Simulation summary

PET-OMat-S+D3(BJ) (machine-learned potential) run on PtO2 in No. 186, -1% isotropic strain within the (0001) plane finished: energy relative to the unstrained cell = 3.093 meV/atom, mean in-plane stress, positive in tension = -4.129 GPa
DFT (r2SCAN) run on Zn3MgSe4 in No. 6, lattice parameters set to MgZn3S4 values finished: lowest optical phonon at the zone centre (negative if imaginary) = 25.21 cm⁻¹, mean electronic relative permittivity = 5.749, long-wavelength refractive index (mean over directions) = 2.398
DFT (r2SCAN) run on ZnTe in P3m1 finished: volume = 28.6 Å³/atom [experiment: ZnTe (F-43m): volume 28.22 Å³/atom (diffraction)]
r²SCAN+D4 run on CaSiF6 in No. 225 finished: volume = 15.1 Å³/atom
DFT (PBEsol) run on perovskite ZnKF3, -1.5% isotropic strain within the (001) plane finished: volume = 13.0 Å³/atom [experiment: unstrained ZnKF3 (Pm-3m): volume 13.29 Å³/atom (diffraction)]
DFT (PBEsol) run on Ag2SrSe2 in No. 164 finished: computed band gap = 0.41 eV
hybrid DFT (HSE06) run on Cd2ZnMg2O5 in No. 44 finished: volume = 13.5 Å³/atom
r²SCAN+rVV10 run on InVSbF6 in No. 143, (0001) plane strained biaxially by +2%, remaining dimensions unchanged finished: mean distance to the nearest neighbour = 2.078 Å, shortest distance from V to its first shell of neighbours = 2.037 Å, longest distance from V to its first shell of neighbours = 2.176 Å
vdW-DF2 run on Fe4AsP in No. 74 (remark: not the ground state) finished: density of states within about 0.4 eV of the Fermi level = 1.040 states/eV per atom, spin polarisation near the Fermi level = -53.44 %, largest spin moment on one atom = 2.515 μB
hybrid DFT (HSE06) run on RbLuTe2 in R-3m finished: computed band gap = 2.09 eV
LAK run on In2La3 in No. 71 finished: density of states within about 0.2 eV of the Fermi level = 0.727 states/eV per atom
DFT (PBEsol) run on AgNbHf2 in No. 123 finished: formation energy = -0.03 eV/atom